Computed values

formula, space group, case, expt., method, remark, result
Nb2CN, P-6m2, -, -, DFT (PBE), -, DOS within ~0.4 eV of E_F 0.486 states/eV per atom
ferroelectric LiTaO3(11-20), R3c, 7.7 Å thick, -, DFT (PBE), doubtful: it includes the strain energy of another functional's geometry, surface energy 1.31 J/m2
CsRbSnF6, P3m1, -, -, PET-MAD-S 1.6+D3(BJ) (machine-learned potential), -, lowest ω_opt(Γ) (< 0 if imaginary) 61.28 cm⁻¹
ScInAlN3, P-3m1, "N-site O (next to 6 In), 1 of 24 replaced", -, MACE-MPA-0+D3(BJ) (machine-learned potential), -, energy of substitution -3.06 eV
Ta2VW3, Cmmm, -, -, DFT (PBEsol), -, mean atomic volume 15.8 Å^3/atom
Pb3Ti2SnO9, P4mm, "neutral H in an interstitial position, simulation box of 30 atoms", -, DFT (PBEsol), "doubtful: the moment doesn't fit the electron count, so bands are partly filled on this k-mesh", net spin magnetic moment per cell 0.877 Bohr magnetons; largest single-site spin moment (m_max) 0.188 Bohr magnetons
cubic ZrOS, -, -, volume 15.40 Å³/atom (diffraction), DFT (PBEsol), -, mean atomic volume 15.2 Å^3/atom
VP, -, "thin (10-10)-oriented layer, roughly 8 Å in thickness, outermost P sites occupied by S", -, DFT (PBE), doubtful, magnetization M 0.35 μB per atom